Calculated properties

With DFT (r2SCAN), we obtain for spinel Y2CdS4 (Fd-3m) (at 1 GPa) an atomic volume of 25.1 Å3/atom.
Calculations on cubic perovskite lead hafnate (4 GPa, Pmmm initial configuration) with PET-OMat-S (machine-learned potential) yield an atomic volume of 14.0 Å3/atom. In the lab, PbHfO3 (Pbam) at ambient pressure shows a volume of 13.97 Å³/atom (diffraction).
Calculations on fcc palladium with DFT-PBE yield an atomic volume of 15.3 Å3/atom. Experimentally, it has a volume of 14.75 Å³/atom (diffraction).
Calculations on triclinic TaNbSe5 (P1) with MACE-MPA-0+D3(BJ) (machine-learned potential) yield an atomic volume of 25.2 Å3/atom.
Calculations on hexagonal MnPtAs (P-62m) (magnetic moments reversed on every other (0001) plane) with DFT-PBE yield an atomic volume of 16.2 Å3/atom.
With PET-OMat-S (machine-learned potential), we obtain for hollandite-type KRu4O8 (uniaxially strained by -0.5% along [001]) an atomic volume of 12.2 Å3/atom. Experimentally, unstrained KRu4O8 (I4/m) has a volume of 11.75 Å³/atom (diffraction).
With DFT-PBE, we obtain for orthorhombic TiTaRe2 (Pmmm) an atomic volume of 15.7 Å3/atom.
Calculations on cubic Ti4CoIr3Sb4 (P-43m) with LAK yield an atomic volume of 19.2 Å3/atom.
With DFT-PBE, we obtain for Cd2ZnTe3 (P3m1) (P3m1 order with 17% unlike pairs) an atomic volume of 34.0 Å3/atom.
With PET-OMat-S (machine-learned potential), we obtain for rhombohedral LiMnF3 (R-3) (-1% (11-20) biaxial strain) an atomic volume of 11.6 Å3/atom.
Calculations on tetragonal LiLaBi2O7 (I-4m2) with DFT-PBE yield an atomic volume of 16.3 Å3/atom.
With DFT-PBEsol, we obtain for rhombohedral AgAu2Sn (R3m) an atomic volume of 18.6 Å3/atom.
Calculations on SnGe (P3m1) with rSCAN yield an atomic volume of 23.6 Å3/atom.
With revPBE, we obtain for CsCl-type CaHg (Pm-3m) an atomic volume of 25.9 Å3/atom.
With r²SCAN+rVV10, we obtain for zinc-blende aluminum antimonide an atomic volume of 29.3 Å3/atom. In experiments on AlSb (F-43m), the volume is 28.86 Å³/atom (diffraction).
Calculations on monoclinic GaAlSe3 (C2/m) (-1% (001) biaxial strain) with PET-OMat-S (machine-learned potential) yield an atomic volume of 22.7 Å3/atom.